Q: What does r2SCAN+D3 give for monoclinic NaSbS2 (No. 15)?
A: The formation energy is -0.83 eV per atom.

Q: What does DFT-LDA give for CdI2-type MnI2?
A: The formation energy is -0.17 eV per atom.
In experiments on it, the formation enthalpy is -59.3 kcal/mol (298 K).

Task: estimate the vdW-DF3-opt2 result for Cs2HgSe2 (No. 55).
Answer: formation energy -0.90 eV per atom

Q: What does BLYP give for U3Si (No. 140)?
A: The formation energy is -0.18 eV per atom.
In experiments on it, the formation enthalpy is -22 kcal/mol (298 K).

Q: What does revPBE+D3 give for SrB4O7 (No. 31)?
A: The formation energy is -2.57 eV per atom.
When SrB4O7 (Pmn21) is measured, the formation enthalpy is -3332.6 kJ/mol (orthorhombic, 298 K).

Q: What does PBE0 give for Li2Pd3B (No. 212)?
A: The formation energy is -0.53 eV per atom.

Q: What does DFT (PBEsol) give for B27 TiSi?
A: The formation energy is -0.85 eV per atom.
In the lab, it shows a formation enthalpy of -159 kJ/mol, or -0.824 eV/atom.

Q: What does MS2 give for LiFePO4 (Pnma)?
A: The formation energy is -2.07 eV per atom.
In experiments on it, the formation enthalpy is -1616 kJ/mol (high-temperature drop calorimetry).

Q: What does r2SCAN+U give for Cr2SiO4 (Fddd)?
A: The formation energy is -2.38 eV per atom.

Task: estimate the r2SCAN meta-GGA result for BaSnS2 (No. 14).
Answer: formation energy -1.51 eV per atom

Task: estimate the r2SCAN, corrected for spin-orbit coupling result for TlBiS2 (No. 166).
Answer: formation energy -0.37 eV per atom

Q: What does optB88-vdW give for RbTbSe2 (No. 166)?
A: The formation energy is -1.85 eV per atom.